BiIn [P4/nmm, no. 129] ([110] axis strained uniaxially by -2%) was studied in DFT-r2SCAN, where its mean atomic volume equals 31.5 Å^3/atom. In the lab, unstrained BiIn (P4/nmm) shows a volume of 29.88 Å³/atom (diffraction). Within HISS+SOC, In3AsS3 [P21/m, no. 11] is found to have a mean atomic volume of 22.8 Å^3/atom. Within optB88-vdW, Ga2Co2Se5 [P-3m1, no. 164] (at 1.5 GPa) is found to have a mean atomic volume of 20.9 Å^3/atom. In3Ti5 [Cmmm, no. 65] was studied in DFT-r2SCAN, where its mean atomic volume equals 18.6 Å^3/atom.